compound & symmetry & case & functional & remark & result & measured \\
\hline
tetragonal CsNaHgS$_2$ & #119 & - & mBEEF & - & mean atomic volume 29.0 Å³ per atom & - \\
tetragonal TiIrNiZn & #119 & - & DFT-LDA & - & mean atomic volume 12.8 Å³ per atom & - \\
rhombohedral Mg$_2$YN & #166 & - & optB86b-vdW & - & density of electronic states g(E) within roughly 0.2 eV on either side of the Fermi level 0.501 states/eV per atom; average Fermi velocity 2.839 10⁵ m/s & - \\
tetragonal W$_4$AlC & #97 & - & rev-vdW-DF2 & doubtful: it includes the strain energy of another functional's geometry & formation energy referenced to the I4/mcm phases of W$_2$Al and W$_2$C 179.0 meV atom⁻¹ & - \\
tetragonal Co$_4$NiAu & #123 & - & MACE-MPA-0 (machine-learned potential) & without LO-TO splitting & top zone-centre optical mode 219 1/cm & - \\
Rb2AuBr & R-3m & - & DFT (PBEsol) & without LO-TO splitting & top zone-centre optical mode 90 1/cm & - \\
Fe2Se3 & R-3c & - & DFT (PBEsol) & - & E$_f$ -0.33 eV per atom & - \\
triclinic CsVOBrCl$_3$ & #1 & (100) biaxial strain, ε = +2% & DFT (PBEsol) & without LO-TO splitting & top zone-centre optical mode 1044 1/cm & - \\
BeO & Pm-3n & at 5 GPa & HSE06 hybrid DFT & - & calculated E$_g$ 7.12 eV & BeO (wurtzite, P63mc) at ambient pressure: band gap = 10.6 eV \\
BeZn3S2Se2 & Cmm2 & -0.5% biaxial strain in the (001) plane & DD-PBE0 & - & calculated E$_g$ 3.38 eV & - \\
orthorhombic Ag$_2$POF$_5$ & #44 & - & SG4 & - & calculated minimum direct band gap 2.025 eV & - \\
spinel cadmium indate & #227 & (111) biaxial strain, ε = -2.4% & HSE06 hybrid DFT & - & calculated minimum direct band gap 2.687 eV; elastic strain energy 13.10 meV atom⁻¹; half-trace of the in-plane stress tensor (compression negative) -6.434 GPa & - \\
monoclinic IrPtAl$_4$ & #12 & - & r2SCAN meta-GGA & - & E$_f$ -0.78 eV per atom & - \\
tetragonal Ca$_2$NbO$_4$ & #139 & - & HSE06 hybrid DFT & - & lowest zone-center optical phonon frequency (negative if imaginary) -58.06 1/cm & - \\
rhombohedral In$_2$Ga$_2$N$_3$Sb & #160 & - & DFT-LDA & - & density of electronic states g(E) within roughly 0.2 eV on either side of the Fermi level 0.180 states/eV per atom & - \\
Cu2CdSiSeTe3 & Cm & -2% uniaxial strain along [100] & r2SCAN meta-GGA & without LO-TO splitting & top zone-centre optical mode 371 1/cm & - \\
rhombohedral SnSiC$_3$ & #166 & - & DFT-LDA & doubtful: it includes the strain energy of another functional's geometry & E$_f$ 0.84 eV per atom & - \\
infinite-layer SrCuO$_2$ & #123 & - & DFT (PBEsol) & - & ρ(300 K) 9.9 μΩ-cm & - \\
cubic NaBaHgAs & #216 & - & r2SCAN meta-GGA & - & E$_f$ -0.78 eV per atom & - \\
Ba5Se4Te & Immm & - & DFT (PBEsol) & - & E$_f$ -2.00 eV per atom & - \\
trigonal NbV$_2$Au$_9$ & #164 & - & r2SCAN meta-GGA & doubtful: the cell and its end members may not have kept one structure & formation energy referenced to the Pm-3m phases of VAu$_3$ and NbAu$_3$ -21.68 meV atom⁻¹ & - \\
TiNiCo4 & F-43m & - & r2SCAN meta-GGA & doubtful & magnetic moment 1.04 μB per atom & - \\
trigonal Sn$_2$CGe & #156 & - & PET-MAD-S 1.6 (machine-learned potential) & without LO-TO splitting & top zone-centre optical mode 586 1/cm & - \\
hexagonal GaB$_2$ & #191 & - & vdW-DF3-opt1 & - & density of electronic states g(E) within roughly 0.2 eV on either side of the Fermi level 0.169 states/eV per atom; average Fermi velocity 15.79 10⁵ m/s & - \\
hexagonal Mo$_4$GaGeC$_2$ & #187 & - & PET-OMat-S (machine-learned potential) & without LO-TO splitting & top zone-centre optical mode 571 1/cm & - \\
monoclinic BaSnAs & #11 & - & r2SCAN meta-GGA & doubtful: the k-mesh, or the interpolation on it, may be too coarse & avg. NN distance r$_{NN}$ 3.003 Å; a 4.463 Å; cell parameter along the b axis 4.305 Å; c-axis lattice parameter 10.49 Å & - \\
CsMg4PAs2 & P4/mmm & +2% biaxial strain in the (100) plane, other dimensions held & r2SCAN+SOC & - & calculated E$_g$ 1.74 eV & - \\
cubic MnZn$_3$Se$_4$ & #215 & - & MACE-MPA-0 (machine-learned potential) & - & mean atomic volume 25.2 Å³ per atom & - \\
L21 Co$_2$FeAl & - & +0.75% uniaxial strain parallel to [111] & EAM (force field) & - & lowest zone-center optical phonon frequency (negative if imaginary) 188.7 1/cm & - \\
tetragonal Mg$_2$ZrPt$_3$ & #123 & - & DFT (PBEsol) & doubtful: two programs disagree under PBEsol & shear modulus (VRH average) 49.17 GPa; Hill-averaged Young's modulus 131.7 GPa; polycrystalline transverse sound velocity 1.988 km s⁻¹; θ$_D$ from the mean sound velocity 263.0 K & - \\
tetragonal ZrPtGe$_2$ & #129 & - & DFT-LDA & - & density of electronic states g(E) within roughly 0.2 eV on either side of the Fermi level 0.477 states/eV per atom & - \\
hexagonal BaSiTeO$_6$ & #188 & - & vdW-DF2 & - & elastic stiffness constant C$_{33}$ 128.7 GPa; elastic stiffness constant C$_{44}$ 34.01 GPa; Poisson's ratio from the Hill-averaged bulk and shear moduli 0.291; aggregate compressional wave velocity V$_P$ 5.785 km s⁻¹; polycrystalline transverse sound velocity 3.142 km s⁻¹; θ$_D$ from the mean sound velocity 424.2 K & - \\